DFT (PBEsol) gives Nb₂Ti₃Cu₄ in P-3m1 a near-Fermi-level density of states (DOS, window half-width ≈ 0.2 eV) of 1.412 states/eV per atom, a stiffness matrix element C11 of 204.1 GPa, a stiffness matrix element C12 of 144.8 GPa, a stiffness matrix element C13 of 120.9 GPa, a stiffness matrix element C33 of 219.9 GPa and a stiffness matrix element C44 of 24.41 GPa. r2SCAN meta-GGA gives Au₂Bi₃ in P6₃/mmc a near-Fermi-level density of states (DOS, window half-width ≈ 0.2 eV) of 0.447 states/eV per atom, a G_H of 4.02 GPa, an aggregate Young's modulus Y (VRH) of 11.85 GPa, a stiffness matrix element C11 of 81.84 GPa, a stiffness matrix element C12 of 79.38 GPa and a stiffness matrix element C13 of 65.39 GPa. r2SCAN meta-GGA gives YNiGe₂ in Cmcm (under biaxial strain of +1% in the (010) plane) a near-Fermi-level density of states (DOS, window half-width ≈ 0.2 eV) of 0.394 states/eV per atom, an E_strain of 1.170 meV/atom and a mean in-plane normal stress in the tension-positive convention of 1.172 GPa. DFT (PBEsol) gives Au₃In₄Sn in P4mm a near-Fermi-level density of states (DOS, window half-width ≈ 0.2 eV) of 0.354 states/eV per atom. r2SCAN+SOC gives AlMo₅ in Cmmm (under biaxial strain of +1.5% in the (010) plane) a near-Fermi-level density of states (DOS, window half-width ≈ 0.2 eV) of 0.789 states/eV per atom. optPBE-vdW gives BaPd₂Si in Pmmn a near-Fermi-level density of states (DOS, window half-width ≈ 0.2 eV) of 0.456 states/eV per atom. DFT (PBEsol) predicts that PtCd₇ in Fm-3m has a near-Fermi-level density of states (DOS, window half-width ≈ 0.2 eV) of 0.283 states/eV per atom. LDA (VWN) predicts that Eu₃ScPt₄ in P4/mmm has a near-Fermi-level density of states (DOS, window half-width ≈ 0.2 eV) of 2.773 states/eV per atom, a spin polarisation in the vicinity of the Fermi level of 87.91 % and a maximum atom-resolved spin moment of 6.617 μ_B. SOGGA predicts that PdNiInSn in P4mm (uniaxial [001] strain of -3.6%, laterally clamped) has a near-Fermi-level density of states (DOS, window half-width ≈ 0.2 eV) of 0.356 states/eV per atom, an average v_F of 6.744 10⁵ m/s, an E_strain of 18.08 meV/atom and a σ (uniaxial, tension positive) of -9.941 GPa. DFT (PBEsol) predicts that Ti₂MoSiGe₅ in C2 has a near-Fermi-level density of states (DOS, window half-width ≈ 0.2 eV) of 0.320 states/eV per atom. r2SCAN meta-GGA predicts that AgZn₅ in Cmmm (under uniaxial strain of -0.75% in the [010] direction) has a near-Fermi-level density of states (DOS, window half-width ≈ 0.2 eV) of 0.279 states/eV per atom, an E_strain of 0.268 meV/atom and a σ (uniaxial, tension positive) of -0.791 GPa. r2SCAN meta-GGA gives Ti₅Mo in P6/mmm a near-Fermi-level density of states (DOS, window half-width ≈ 0.2 eV) of 1.016 states/eV per atom. r2SCAN meta-GGA gives NbRh2Zn in I4/mmm (+1.8% shear strain between [001] and [110]) a near-Fermi-level density of states (DOS, window half-width ≈ 0.2 eV) of 0.351 states/eV per atom, an average v_F of 5.894 10⁵ m/s, an E_strain of 1.609 meV/atom and a shear component of the stress tensor of 1.953 GPa. DFT-LDA predicts that TiMo₃ in Fm-3m (under biaxial strain of +3% in the (111) plane) has a near-Fermi-level density of states (DOS, window half-width ≈ 0.2 eV) of 0.835 states/eV per atom and an average v_F of 5.355 10⁵ m/s. r2SCAN meta-GGA gives Ti₆PtIn in Pm-3 (under an applied pressure of 3 GPa) a near-Fermi-level density of states (DOS, window half-width ≈ 0.2 eV) of 1.054 states/eV per atom. HSE06 hybrid DFT gives MgLa2CoC in P4/mmm (at 4 GPa) a near-Fermi-level density of states (DOS, window half-width ≈ 0.2 eV) of 0.496 states/eV per atom. DFT-LDA gives FeCo₂Rh in I-4m2 a near-Fermi-level density of states (DOS, window half-width ≈ 0.2 eV) of 1.791 states/eV per atom, an average v_F of 2.181 10⁵ m/s, a spin polarisation in the vicinity of the Fermi level of 17.27 % and a maximum atom-resolved spin moment of 2.119 μ_B. HSE06 hybrid DFT predicts that V₆MoRu in P4/mmm has a near-Fermi-level density of states (DOS, window half-width ≈ 0.2 eV) of 0.685 states/eV per atom. r2SCAN meta-GGA predicts that cobalt disilicide (CoSi₂) in P6/mmm has a near-Fermi-level density of states (DOS, window half-width ≈ 0.2 eV) of 0.883 states/eV per atom, an average v_F of 3.942 10⁵ m/s and a total-energy difference E − E_I4/mcm of 711.4 meV/atom. LDA+SOC predicts that Hf3Ti3CoSeS in P-6 has a near-Fermi-level density of states (DOS, window half-width ≈ 0.2 eV) of 0.668 states/eV per atom. As measured, Ag3In (alloy, P63/mmc) has a Young's modulus of 82.3 GPa (303 K, nanoindentation). r2SCAN meta-GGA gives α′-Ag₃In in Pm-3m a near-Fermi-level density of states (DOS, window half-width ≈ 0.2 eV) of 0.290 states/eV per atom, an average v_F of 12.69 10⁵ m/s, a G_H of 23.11 GPa, an aggregate Young's modulus Y (VRH) of 63.96 GPa, a stiffness matrix element C11 of 104.5 GPa and a stiffness matrix element C12 of 85.17 GPa. r2SCAN meta-GGA predicts that MnPdP in P-62m (120° spin structure) has a near-Fermi-level density of states (DOS, window half-width ≈ 0.2 eV) of 0.428 states/eV per atom and a maximum atom-resolved spin moment of 3.906 μ_B. r2SCAN meta-GGA predicts that Ag₆CdGa in P4/mmm has a near-Fermi-level density of states (DOS, window half-width ≈ 0.2 eV) of 0.291 states/eV per atom. revTPSS predicts that ZrMoS₂Te₂ in P-6m2 has a near-Fermi-level density of states (DOS, window half-width ≈ 0.2 eV) of 0.609 states/eV per atom.